{"compound": "ZrNiSi2", "space_group": "Pmn21", "method": "PET-OMat-S (machine-learned potential)", "cell volume per atom [Å³/atom]": 14.5}
{"compound": "PdSn4", "space_group": "Ccce", "method": "PET-OMat-S (machine-learned potential)", "cell volume per atom [Å³/atom]": 24.9, "experiment": "volume = 23.55 Å³/atom (diffraction)"}
{"compound": "GaAl2PSbAs", "space_group": "P1", "method": "MACE-MPA-0+D3(BJ) (machine-learned potential)", "cell volume per atom [Å³/atom]": 23.5}
{"compound": "Cd4S2SeTe", "space_group": "Pm", "method": "Stillinger-Weber (force field)", "cell volume per atom [Å³/atom]": 27.6}
{"compound": "bunsenite (NiO)", "method": "GGA-PBE", "cell volume per atom [Å³/atom]": 9.4, "experiment": "volume = 9.11 Å³/atom (diffraction)"}
{"compound": "HfCoNiSi2", "space_group": "I-4m2", "method": "r²SCAN", "cell volume per atom [Å³/atom]": 13.3}
{"compound": "cubic perovskite SrSnO3", "method": "DFT-LDA", "cell volume per atom [Å³/atom]": 13.1, "experiment": "SrSnO3 (Pnma): volume = 13.07 Å³/atom (diffraction)"}
{"compound": "ordoñezite (ZnSb2O6)", "method": "GGA-PBEsol", "cell volume per atom [Å³/atom]": 11.4, "experiment": "volume = 11.19 Å³/atom (diffraction)"}
{"compound": "CdCl2-type CdBr2", "method": "PBE+D3(BJ)", "cell volume per atom [Å³/atom]": 29.0}
{"compound": "ZrO2", "space_group": "P42/nmc", "method": "GGA-PBEsol", "cell volume per atom [Å³/atom]": 11.1, "experiment": "volume = 11.13 Å³/atom (diffraction)"}
{"compound": "Hf2SSe3", "space_group": "Pm", "method": "PET-MAD-S 1.6+D3(BJ) (machine-learned potential)", "cell volume per atom [Å³/atom]": 24.6}
{"compound": "chalcopyrite ZnGeAs2", "method": "GGA-PBEsol", "cell volume per atom [Å³/atom]": 23.0, "experiment": "volume = 22.40 Å³/atom (diffraction)"}
{"compound": "GeBiSbTe4", "space_group": "R3m", "method": "rev-vdW-DF2", "cell volume per atom [Å³/atom]": 31.8}
{"compound": "HfTiZrSe4Te2", "space_group": "Cm", "method": "rev-vdW-DF2", "cell volume per atom [Å³/atom]": 26.3}
{"compound": "L12 LuGa3", "method": "r²SCAN", "cell volume per atom [Å³/atom]": 18.1, "experiment": "volume = 18.11 Å³/atom (diffraction)"}
{"compound": "Nb3CN2", "space_group": "Immm", "method": "PET-OMat-S (machine-learned potential)", "cell volume per atom [Å³/atom]": 11.3}
{"compound": "In2Al2AsSb3", "space_group": "Pm", "method": "r²SCAN", "cell volume per atom [Å³/atom]": 30.4}
{"compound": "VNbO4", "space_group": "P-421m", "method": "SevenNet-l3i5 (machine-learned potential)", "cell volume per atom [Å³/atom]": 11.6}
{"compound": "GaBSb2", "space_group": "R3m", "method": "r²SCAN", "cell volume per atom [Å³/atom]": 23.3}
{"compound": "HfVGe", "space_group": "I4/mmm", "method": "GGA-PBE", "cell volume per atom [Å³/atom]": 16.7}
{"compound": "Ag3Sb", "space_group": "Pmmn", "method": "PET-OMat-S (machine-learned potential)", "cell volume per atom [Å³/atom]": 19.8, "experiment": "volume = 19.03 Å³/atom (diffraction)"}
{"compound": "AuAg9In2", "space_group": "Cmmm", "method": "PET-MAD-S 1.6 (machine-learned potential)", "cell volume per atom [Å³/atom]": 18.1}
{"compound": "Hf2TiS3Se3", "space_group": "Cm", "method": "rev-vdW-DF2", "cell volume per atom [Å³/atom]": 22.4}
{"compound": "CoPt3Ni2", "space_group": "P4/mmm", "method": "GGA-PBEsol", "cell volume per atom [Å³/atom]": 12.9}
{"compound": "Sn2CdZnO4", "space_group": "P4/mmm", "method": "GGA-PBEsol", "cell volume per atom [Å³/atom]": 13.8}
{"compound": "NiCu4", "space_group": "C2/m", "method": "MACE-MPA-0 (machine-learned potential)", "cell volume per atom [Å³/atom]": 11.8}
{"compound": "Pb2SnSe2Te", "space_group": "I4/mmm", "method": "MACE-MPA-0 (machine-learned potential)", "cell volume per atom [Å³/atom]": 31.0}
{"compound": "ordered Si0.5Ge0.5O2", "space_group": "P63", "method": "MACE-MPA-0 (machine-learned potential)", "cell volume per atom [Å³/atom]": 17.2}
{"compound": "Cs4LiAgV2O8", "space_group": "Cm", "method": "GGA-PBEsol", "cell volume per atom [Å³/atom]": 19.3}
{"compound": "Ti4TaNbMoAl9", "space_group": "Pmmm", "method": "GGA-PBE", "cell volume per atom [Å³/atom]": 16.1}
{"compound": "TaWO4", "space_group": "Cmmm", "method": "PET-MAD-S 1.6 (machine-learned potential)", "cell volume per atom [Å³/atom]": 11.4}
{"compound": "MgGeTi2O6", "space_group": "R3", "method": "r²SCAN", "cell volume per atom [Å³/atom]": 11.0}